Simulation summary

Q: What does r2SCAN+U give for MoRuAu2O6 (P3, No. 143) (remark: the magnetic order is undecided)?
A: The net magnetic moment is 0.1 μB per atom.

Task: estimate the r²SCAN result for Cu6GeWS8 (F-43m, No. 216).
Answer: formation energy -0.5 eV per atom

Q: What does r²SCAN give for Ga2MoO6 (Pbcn)?
A: The formation energy is -2.0 eV per atom.

Task: estimate the r2SCAN+rVV10 result for RuNbCrSe6 (P1, No. 1) (remark: the magnetic order is undecided).
Answer: largest atomic moment 2.81 μB, magnetisation 0.00 T, size of the spin polarisation at Fermi level 15 % and lead of parallel spins over the best other order -8 meV per magnetic atom

Q: What does r²SCAN give for B-gadolinium sesquioxide?
A: The volume is 14 Å³ per atom.
Measurements on Gd2O3 (Ia-3) find a volume of 15.70 Å³/atom (diffraction).

Task: estimate the r²SCAN result for WIn2N4 (R-3, No. 148).
Answer: density 6.66 g/cm³ and cohesive energy 4.76 eV/atom

Q: What does r²SCAN give for AlGe3MoN5 (P-3m1, No. 164)?
A: The net magnetic moment is 0.0 μB per atom.

Q: What does G0W0 from r2SCAN, before the exciton give for ThPdBa2O6 (R-3, No. 148)?
A: The calculated band gap by G0W0, before the exciton is 3.46 eV.

Q: What does r²SCAN give for Mn2SiO4 (R-3)?
A: The net magnetic moment is 0.0 μB per atom.

Q: What does r2SCAN+U+rVV10 give for AgCrF7 (C2/m)?
A: The density is 3.69 g/cm³ and the energy above competing phases is 33 meV/atom.

Q: What does r²SCAN give for mackinawite (FeS) (P4/nmm)?
A: The calculated least direct gap is 0.75 eV.
Experimentally, FeS (hexagonal troilite, P-62c) has a band gap of 0.04 eV.

Task: estimate the r²SCAN result for Sc3GaN4 (P-43m).
Answer: density 3.96 g/cm³, energy above competing phases 328 meV/atom and cohesive energy 5.73 eV/atom

Q: What does PBEsol give for the Ru3La2Ge (11-23) surface (R-3m, No. 166)?
A: The work function is 3.2 eV.

Q: What does r²SCAN give for InZr3N5 (C2/m)?
A: The formation energy is -1.3 eV per atom.

Task: estimate the PBEsol+DMFT at 600 K, paramagnetic result for FeCaO2 (P-421m, No. 113).
Answer: largest instantaneous local moment along one axis by DMFT 3.84 μB, paramagnet's largest lasting local moment along one axis by DMFT 3.80 μB and gap of the paramagnet by DMFT 2.1 eV

Task: estimate the r²SCAN result for ScZnCH (R-3m, No. 166).
Answer: formation energy -0.3 eV per atom